1. ZnLi2OSe (#123), neutral selenium antisite on the zinc site (Se_Zn), 40-atom cell: HSE (remark: doubtful: the step to a band edge, which was taken from another method's bands, may not hold here) theoretical widest gap near the Fermi level 0.662 eV, theoretical gap between filled and empty levels 0.662 eV
2. ZnAgPt2 (#47), neutral platinum antisite on the zinc site (Pt_Zn), under +1% of biaxial strain in the (100) plane ({100} on the underlying tetragonal axes), 32-atom cell, from the pure elements: PET-MAD-S 1.6 (machine-learned potential) formation energy 1.23 eV
3. Cu2As (#129): GGA-PBE density of states within about 0.2 eV of the Fermi level 0.324 states/eV per atom
4. Cu3LaBa2O6 (#123): GGA-PBEsol lattice constant a 3.894 Å, lattice constant c 11.95 Å
5. FeSi, (10-10) film, about 7 Å thick, with Pb for the outermost Si: DFT-LDA work function 4.52 eV
6. AgCo (#166), (11-20) face, 8.1 Å film: GGA-PBE surface energy 1.03 J/m2
7. C14 ZrMn2 (P63/mmc): r²SCAN net magnetic moment 0.68 μB/atom
8. AlGa2B2P5 (#160), (11-20) face, 7.2 Å film: HSE theoretical smallest direct gap 1.855 eV
9. GaIn3Te2Se2 (#5): PET-MAD-S 1.6 (machine-learned potential) formation energy -0.48 eV/atom
10. Hg2Cd2SeTe3 (#160), (11-20) face, 11.6 Å film: PBE+D3(BJ) (remark: doubtful: it includes the strain energy of another functional's geometry) surface energy 0.32 J/m2
11. Al2GaP2As (Imm2), (010) surface, 5.9 Å film: HSE06@PBE electron affinity 4.78 eV
12. tetragonal YOF, (1 0 0) face, 7.6 Å film: DFT-LDA theoretical band gap 3.97 eV; vs experiment: bulk YOF (R-3m): band gap = 7.2 eV (powder)
13. SmRbS2 (#166): MACE-MPA-0 (machine-learned potential) volume 29.1 Å³/atom; vs experiment: volume = 28.34 Å³/atom (293 K, diffraction)
14. ordered W0.5Mo0.5N (#25), (1 1 0) face, 9.1 Å film: DFT-LDA work function 3.85 eV
15. B2PN (P-4m2): PBE0 theoretical band gap 2.05 eV
16. BP (P63/mmc), sheet, 3 layers: GGA-PBEsol electron affinity 5.08 eV
17. WTa2Si6 (#21), (0 0 1) face, 19.6 Å film: r²SCAN work function 4.01 eV
18. NaCl-type KH: PET-OMat-S (machine-learned potential) volume 23.2 Å³/atom; vs experiment: volume = 23.15 Å³/atom (diffraction)
19. WTaGe2Si2 (#38), (0 1 0) face, 9.3 Å film: PET-MAD-S 1.6 (machine-learned potential) surface energy 1.85 J/m2
20. Ba2TiSnO6 (Fm-3m), In substituting for Sn, 1 in 4: GGA-PBE substitution energy 1.83 eV
21. ZnCd2Te3 (#44), (0 1 0) face, 20.2 Å film: GGA-PBEsol mean distance to the nearest neighbour 2.686 Å, distance between the film's outermost nuclei 18.23 Å, shortest distance between two atoms 2.606 Å
22. ZrTi2N3 (I4/mmm), Hf substituting for Ti, 1 in 10: optB86b-vdW (remark: doubtful: it includes the strain energy of another functional's geometry) substitution energy -0.18 eV
23. Ge2N2O (#36), (0 1 0) face, 11.6 Å film: GGA-PBE theoretical band gap 1.96 eV
24. WMoS4 (Pmma), sheet, 2 layers: PBE+D3(BJ) ionization energy 5.37 eV
25. BaHfGe2Cl (Cc), Sn substituting for Ge (4-fold site), 25% Sn: AM05 density of states within about 0.4 eV of the Fermi level 0.436 states/eV per atom
26. BiLiO3 (#167), (11-20) face, 10.9 Å film: GGA-PBE (remark: doubtful: the gap is so narrow that the bands may be crossed or inverted) theoretical band gap 0.10 eV; vs experiment: bulk BiLiO3 (Pccn): band gap = 1.63 eV
27. Si2CGe (#156): GFN1-xTB (tight binding) density of states within about 0.4 eV of the Fermi level 0.106 states/eV per atom
28. Mo3WS4Te4 (#156), rhenium incorporated on the molybdenum sublattice (Re_Mo) (site 1 of 3), 1 in 9: rVV10 (remark: doubtful: the moment doesn't fit the electron count, so bands are partly filled on this k-mesh) net spin moment of the cell 0.629 μB, largest spin moment on one atom 0.172 μB
29. MgSiO3, (001)-oriented film, about 7 Å thick, with S for the outermost O: vdW-DF-C09 ionization energy 5.97 eV
30. Al8C3Si3 (#1), neutral interstitial silicon (Si_i), 28-atom cell: PW91 density of states within about 0.4 eV of the Fermi level 0.242 states/eV per atom
31. TiSiO4 (#5): DFT-LDA (remark: doubtful: it includes the strain energy of another functional's geometry) formation energy -3.10 eV/atom
32. marcasite-type NiSb2: DFT-LDA density of states within about 0.2 eV of the Fermi level 0.405 states/eV per atom